θ-alumina, +0.8% uniaxial strain along [100] / HSE / calculated lowest direct bandgap: 6.849 eV [experiment: unstrained Al2O3 (α (corundum), R-3c): band gap = 9.0 eV (approximate value)]
GaAl3BP5 (R3m), +2% biaxial strain in the (0001) plane / r²SCAN / a-axis lattice constant: 3.825 Å / unit cell dimension c: 45.83 Å / theoretical density: 2.714 g/cm3 / average nearest-neighbor distance: 2.267 Å / minimum first-shell coordination distance d<sub>min</sub> of P: 1.954 Å / longest P bond length in the first coordination shell: 2.371 Å
orthorhombic InAl<sub>2</sub>NAs<sub>2</sub> (Imm2), -2.25% biaxial strain in the (100) plane, other dimensions held / HSE / average nearest-neighbor distance: 2.099 Å / minimum first-shell coordination distance d<sub>min</sub> of N: 1.846 Å / longest N bond length in the first coordination shell: 1.846 Å
orthorhombic LaNi<sub>4</sub>Sn (Cmmm) / vdW-DF3-opt1 / average volume per atom: 15.6 Å3/atom
PtCu2 (Fm-3m) / GGA-PBEsol / lowest optical phonon frequency at Γ (imaginary shown as negative): 175.7 1/cm
orthorhombic La<sub>2</sub>ZnHg<sub>5</sub>Si<sub>2</sub> (Amm2) / r2SCAN+SOC / average volume per atom: 22.5 Å3/atom
rhombohedral bismuth sulfide (Bi<sub>2</sub>S<sub>3</sub>) (R-3c), +0.8% uniaxial strain along [0001] / HSE / average volume per atom: 28.0 Å3/atom [experiment: unstrained Bi2S3 (Pnma): volume = 25.11 Å³/atom (diffraction)]
thortveitite-type cadmium pyrovanadate / PET-OMAD-S (machine-learned potential) / average volume per atom: 14.0 Å3/atom [experiment: Cd2V2O7 (P-1): volume = 12.79 Å³/atom (296 K, diffraction)]
cubic cobalt phosphosulfide (CoPS) (P2<sub>1</sub>3) / PBEsol+DMFT / max. long-lived d moment (PM state): 0.055 μB / largest equal-time local magnetic moment of any d shell: 1.313 μB
rhombohedral Rb<sub>2</sub>Cs<sub>2</sub>HgP<sub>2</sub> (R-3m) / r²SCAN / calculated lowest direct bandgap: 1.284 eV
InGa2AlSb4 (I-4), +1% uniaxial strain along [110] / r²SCAN / a-axis lattice constant: 6.283 Å / unit cell dimension c: 12.41 Å / theoretical density: 5.207 g/cm3 / average nearest-neighbor distance: 2.683 Å / minimum first-shell coordination distance d<sub>min</sub> of In: 2.817 Å / longest In bond length in the first coordination shell: 2.824 Å
ReNCl4 (I4), at 2 GPa / r2SCAN+rVV10 / relative volume variation: -8.435 %
chalcopyrite magnesium silicon arsenide (I-42d), +5.4% shear strain between [001] and [100] / GGA-PBEsol (remark: doubtful) / mean high-frequency relative permittivity: 10.40 / n<sub>avg</sub> (long-wavelength limit, mean over directions): 3.225
Nb3MoS8 (R3m) / vdW-DF-cx / DOS within ~0.4 eV of E<sub>F</sub>: 0.671 states/eV per atom
rhombohedral Ca<sub>4</sub>N<sub>2</sub>HCl (R-3m) / r²SCAN / m<sub>e</sub>*: 0.81 m₀
VS2 (P42/mnm) / LDA / average volume per atom: 16.3 Å3/atom
trigonal Hg<sub>2</sub>Zn<sub>4</sub>S<sub>3</sub>Se<sub>3</sub> (P3m1), +2% uniaxial strain along [0001], other dimensions held / HSE / calculated band-gap energy: 1.40 eV
cubic NaAuTe (F-43m) / r²SCAN / average volume per atom: 25.8 Å3/atom [experiment: NaAuTe (P63/mmc): volume = 25.54 Å³/atom (diffraction)]
Ga3PAsSb (Imm2) / GGA-PBEsol / Voigt–Reuss–Hill shear modulus: 40.24 GPa / E<sub>VRH</sub>: 100.6 GPa / Hill-averaged Poisson ratio: 0.250 / H<sub>V</sub> (empirical estimate): 6.077 GPa / longitudinal acoustic velocity (polycrystalline average): 4.849 km s⁻¹
CrC (Fm-3m), +0.8% biaxial strain in the (110) plane / HSE / lowest optical phonon frequency at Γ (imaginary shown as negative): 333.0 1/cm
AgNi5 (Cmmm) / GGA-PBEsol / average volume per atom: 11.4 Å3/atom
CoNi3In4 (Im-3m) / MACE-MPA-0 (machine-learned potential) / Voigt–Reuss–Hill shear modulus: 42.00 GPa / E<sub>VRH</sub>: 112.9 GPa / elastic tensor component C<sub>11</sub>: 149.8 GPa / elastic tensor component C<sub>12</sub>: 106.0 GPa / elastic tensor component C<sub>44</sub>: 64.77 GPa / Hill-averaged Poisson ratio: 0.344
tetragonal Hf<sub>3</sub>Ti<sub>3</sub>Fe<sub>4</sub>Ni<sub>2</sub> (I4/mmm) / AM05 / formation energy from the elements: -0.37 eV/atom
trigonal CsZnAlF<sub>6</sub> (P312) / DSH / calculated lowest direct bandgap: 12.44 eV